1. rhombohedral boron nitride, two-dimensional crystal, N = 3 layers: LDA electron effective mass 0.49 m_e
2. Na3Sn, thin film exposing the (100) face, approx. thickness 10 Å, Zr instead of the outermost Na: r²SCAN+D3(BJ)+SOC density of states within about 0.2 eV of the Fermi level 0.822 states/eV per atom
3. Al2PAs(11-20) surface in #156, 7.9 Å thick film: PBE+D3 theoretical band gap 1.85 eV
4. zirconium titanate(100) surface in #51, 5.8 Å thick film: GGA-PBE theoretical band gap 2.23 eV [measured: bulk ZrTiO4 (alloy, Pbcn): band gap 3.65 eV (diffuse reflectance at room temperature)]
5. orthorhombic palladium diselenide in #61, neutral Se(Pd), in the palladium-rich limit, using a cell of 24 atoms: LDA (remark: doubtful: it includes the strain energy of another functional's geometry) formation energy 1.56 eV
6. TaSiAs in #129: rev-vdW-DF2 density of states within about 0.4 eV of the Fermi level 0.250 states/eV per atom
7. CsCl-type cobalt aluminide(110) surface, 8.1 Å thick film: LDA work function 4.90 eV
8. CdHg3Zn4Se8 in #160: r²SCAN+rVV10 electron effective mass 0.04 m_e
9. MgZn2Te3(100) surface in #44, 10.9 Å thick film: HSE06@PBE theoretical smallest direct gap 2.761 eV
10. PtCu3Al6 in #156, neutral V(Cu) (site 2 of 3), 30-atom simulation cell: rev-vdW-DF2 density of states within about 0.4 eV of the Fermi level 0.246 states/eV per atom
11. VNbO4(100) surface in #44, 3.9 Å thick film: GGA-PBEsol (remark: doubtful) work function 4.09 eV
12. Nb2Si3C5 in #8: r²SCAN density of states within about 0.4 eV of the Fermi level 0.471 states/eV per atom